Simulation summary

Experiment gives Cr2CdS4 (Fd-3m) a volume of 19.05 Å³/atom (diffraction). With DFT-LDA, we obtain for spinel Cr2CdS4 [#227] (AFM, alternating (001) planes) a cell volume per atom of 18 Å³/atom. With PBEsol+D3, we obtain for Ga2SeS [#187] (remark: doubtful: it includes the strain energy of another functional's geometry) an E_form of -0.6 eV atom⁻¹. Calculations on TiTaO4 [Pmn21] (-1% biaxial strain in the (100) plane) with GGA-PBE yield a N(E) within ~0.4 eV of EF of 0.476 states/eV per atom, an electron spin polarization in an energy window around EF of 38.65 %, a highest spin magnetic moment among all atomic sites of 0.439 Bohr magnetons, a ΔE vs. the undeformed cell of 2.578 meV per atom and a direction-averaged in-plane stress σip (positive for tension) of -3.382 GPa. Calculations on GaLaGe [#187] with MACE-MPA-0 (machine-learned potential) yield an E_form of -0.7 eV atom⁻¹. Calculations on Si2N2O [#36] ((001) biaxial strain, ε = -2.4%) with r²SCAN yield a computed band gap of 6.0 eV. In experiments on unstrained InN (P63mc), the volume is 15.39 Å³/atom (diffraction). Calculations on w-InN ((0001) biaxial strain, ε = +1.5%) with PET-OMAD-S (machine-learned potential) yield a cell volume per atom of 16 Å³/atom. With PET-MAD-S 1.6 (machine-learned potential), we obtain for TiHfSrBaO6 [#216] ((001) biaxial strain, ε = -1.6%) a cell volume per atom of 13 Å³/atom. Calculations on MgZn4S5 [R3m] with PBE+D3(BJ) (remark: doubtful: it includes the strain energy of another functional's geometry) yield an E_form of -1.0 eV atom⁻¹. With SevenNet-0 (machine-learned potential), we obtain for Zn5MgO6 [#8] a Voigt–Reuss–Hill shear modulus of 40.56 GPa and a Young's modulus (Voigt–Reuss–Hill average) of 110.3 GPa. With GGA-PBEsol, we obtain for Pb3HgS3Se [Pm] a cell volume per atom of 31 Å³/atom. Calculations on HfZr2TiN4 [Pmm2] (-1% uniaxial strain along [100]) with GGA-PBE yield a cell length a of 3.098 angstrom, a b-axis length of 5.407 angstrom, a lattice parameter c of 5.428 angstrom, a density of 8.489 g cm⁻³, a mean NN distance of 2.228 angstrom and a shortest bond length from Ti to its first coordination sphere of 2.205 angstrom. Calculations on Zn2SeTe [#156] (uniaxial [0001] strain of +3%) with SevenNet-l3i5 (machine-learned potential) (remark: without LO-TO splitting) yield a top zone-centre optical mode of 181 cm-1. With LAK, we obtain for In4N3As [#38] ((010) biaxial strain, ε = -2%) a N(E) within ~0.2 eV of EF of 0.114 states/eV per atom. Calculations on 4H-SiC ((0001) biaxial strain, ε = +1.2%) with PET-OMAD-S+D3(BJ) (machine-learned potential) yield a min. optical phonon freq. at Γ (imag. as negative) of 185.8 cm-1. With r²SCAN, we obtain for Y2SiGeO7 [#8] a shortest bond length from Y to its first coordination sphere of 2.218 angstrom and a longest Y bond length in the first coordination shell of 2.336 angstrom. With GGA-PBEsol, we obtain for a 2D slab of W3MoSe6Te2 (uniaxial ΔL/L0 = +2% along the in-plane direction orthogonal to a shortest lattice vector) an in-plane transverse strain of -0.324 %. With revPBE, we obtain for Hg2SeTe [P3m1] a cell volume per atom of 35 Å³/atom. With PBE+U, we obtain for Ga2Fe15Gd2C3 [#166] a highest spin magnetic moment among all atomic sites of 6.990 Bohr magnetons. Calculations on InGa5N6 [#10] with GGA-PBEsol yield an average of the 6 shortest interatomic distances from the Ga site of 2.136 angstrom. With GGA-PBE, we obtain for Pd4GeSi3 [Pm] (+3.6% biaxial strain in the (001) plane) a computed band gap of 0.0 eV. Calculations on yavapaiite-type SnBaP2O8 (uniaxial [010] strain of -3%) with GGA-PBE (remark: doubtful) yield a hole eff. mass (directional harmonic avg.) of 2.099 mₑ. Calculations on Sc2AlGaSb4 [P4/mmm] with GGA-PBEsol yield a N(E) within ~0.2 eV of EF of 0.509 states/eV per atom. With GGA-PBEsol, we obtain for ScInGa2O6 [R3] a me* of 0.30 mₑ. With GGA-PBE, we obtain for PbSrHf2O6 [P4/mmm] (at 3 GPa) (remark: without LO-TO splitting) a top zone-centre optical mode of 780 cm-1.